MgMnPt2 in Pmmm by rSCAN -> net spin moment 0.00 μB per atom
ordered AlAs0.25Sb0.75 in Pmm2 by rMS-RPBEl -> atomic volume 28.4 Å3/atom
2H-NbS2 in P63/mmc by r2SCAN+D3(BJ) (remark: without LO-TO splitting) -> highest-frequency Γ mode without LO–TO splitting 409 cm-1; vs expt.: NbS2 (3-layer polytype, R3m): highest zone-centre phonon = 450 cm⁻¹ (Raman spectroscopy)
W5Nb3 in Im-3m, in the V3W5 lattice by HSE06 -> calculated bandgap energy 0.00 eV
ThCdNa2Te4 in P2/m by PBEsol -> frequency of the lowest Γ-point optical mode (negative values denote imaginary frequencies) 23.06 cm-1
Cu4BaSb2 in Cmmm by HSE06 -> electronic density of states near the Fermi level (within about 0.2 eV) 0.323 states/eV per atom
MoTiSi4 in C2/m by HSE06 -> electronic density of states near the Fermi level (within about 0.2 eV) 0.249 states/eV per atom
AuCu3 in P63/mmc, on the lattice of PdCu3 by LDA -> calculated bandgap energy 0.00 eV; vs expt.: unstrained AuCu3 (phase not stated): band gap = 0 eV (metallic, no gap)
ordered Ga0.25Al0.75As in P-43m, (001) plane strained biaxially by +3% by HSE06 -> calculated smallest valence-to-conduction band gap at the same k-point 1.748 eV; vs expt.: unstrained Ga0.25Al0.75As (alloy, F-43m): smallest direct gap = 2.42 eV (300 K, Schottky barrier photoresponse)
ZnRuNbHf in I4/mmm by PBEsol -> atomic volume 16.3 Å3/atom
GeSi5 in Imm2, uniaxial strain ∥ [010]: -2.25% by PET-MAD-S 1.6 (machine-learned potential) -> directionally averaged lattice thermal conductivity κL at 300 K 65.78 W/(m·K), orientation-averaged phonon thermal conductivity at 300 K for isotopically pure material 72.34 W/(m·K)
Al3AgLi2Te6 in P31m by LAK -> ΔEf -0.47 eV per atom